Computed values

[MACE-MPA-0 (machine-learned potential)] Ni2SnSb in P-6m2: V/N = 17.7 Å³/atom
[DFT-r2SCAN] tetragonal Pd3ScZn2 in P4/mmm, #123, at the lattice parameters of Mg2ScPd3: c-axis resistivity scaling figure of merit (ρ0λ) = 9.962 10⁻¹⁶ Ω m²
[EV93] tetragonal NaBZrO4 in I-4, #82: calculated E_gap = 4.92 eV
[DFT-PBEsol] monoclinic AlGa3N4 in Cm, #8: V/N = 11.8 Å³/atom
[r2SCAN+rVV10] trigonal WZrSeTe3 in P3m1, #156: V/N = 27.0 Å³/atom
[DFT-r2SCAN] ZnGeO3 ilmenite: lattice parameter along the a axis = 4.966 Å, unit-cell edge length c = 13.85 Å, crystallographic density Dx = 6.264 g cm⁻³, average nearest-neighbor distance = 1.896 Å, shortest Zn–X distance (X in the first shell) = 1.993 Å, maximum distance from Zn to its first-shell neighbors = 1.993 Å; vs observed: a = 4.957, c = 13.86 Å (ilmenite type, high-pressure phase)
[DFT-r2SCAN] tetragonal Mo2CaO4 in I41/amd, #141, +2.4% axial strain in the [100] direction: magnetization M = 0.00 Bohr magnetons per atom
[DFT-PBEsol] Li2MgZnAs2 in P-4m2: single-crystal elastic constant C13 = 29.30 GPa, single-crystal elastic constant C33 = 102.9 GPa, single-crystal elastic constant C44 = 41.92 GPa, VRH Poisson's ratio = 0.203, longitudinal sound speed in the polycrystalline material = 5.254 km s⁻¹, transverse sound velocity vt of the polycrystalline aggregate = 3.208 km s⁻¹
[EAM (force field)] L12 FeNi3 in Pm-3m, #221, -3% axial strain in the [110] direction: E_strain = 6.849 meV/atom, uniaxial stress (tension positive) = -6.977 GPa
[DFT-r2SCAN] orthorhombic Al2TaTi in Cmmm, #65: compression modulus = 145 GPa
[DFT-r2SCAN] Co2Zn2Ge in P-3m1, -1.6% uniaxial strain along [11-20]: lattice parameter along the a axis = 3.945 Å, unit-cell edge length c = 4.956 Å, crystallographic density Dx = 8.086 g cm⁻³, average nearest-neighbor distance = 2.390 Å, shortest Co–X distance (X in the first shell) = 2.332 Å, maximum distance from Co to its first-shell neighbors = 2.604 Å
[DFT-HSE06] orthorhombic V2B3 in Cmcm, #63, (001) biaxial strain, ε = -2%: V/N = 7.8 Å³/atom; vs observed: unstrained V2B3 (Cmcm): volume = 8.41 Å³/atom (diffraction)